Task: estimate the r2SCAN result for orthorhombic As5SU3 in No. 59.
Answer: atomic volume 21.7 A^3/atom

Task: estimate the r2SCAN+rVV10 result for rhombohedral As4CaGeNaSn3 in No. 166.
Answer: atomic volume 25.3 A^3/atom

Task: estimate the r2SCAN result for orthorhombic AsHfIr in No. 62.
Answer: atomic volume 16.3 A^3/atom

Q: What does r2SCAN+rVV10 give for trigonal P7Rb3 in No. 147?
A: The atomic volume is 32.7 A^3/atom.

Q: What does r2SCAN give for tetragonal LiNaO in No. 129?
A: The atomic volume is 9.9 A^3/atom.

Q: What does r2SCAN give for moganite (O2Si)?
A: The atomic volume is 12.7 A^3/atom.
Experimentally, O2Si (C2/c) has a volume of 12.67 Å³/atom (298 K, diffraction).

Task: estimate the r2SCAN result for chalcopyrite As2BeGe.
Answer: atomic volume 19.8 A^3/atom

Q: What does r2SCAN give for hexagonal AlC4Cr8Ge2 in No. 187?
A: The atomic volume is 11.7 A^3/atom.

Q: What does r2SCAN give for cubic BiLaPb6 in No. 225?
A: The atomic volume is 31.1 A^3/atom.

Q: What does r2SCAN give for orthorhombic InIr in No. 63?
A: The atomic volume is 17.6 A^3/atom.

Q: What does HSE06+D3 give for tetragonal B2Bi2CuO7 in No. 113?
A: The atomic volume is 11.2 A^3/atom.

Q: What does r2SCAN give for cubic MoNi6Si in No. 225?
A: The atomic volume is 11.1 A^3/atom.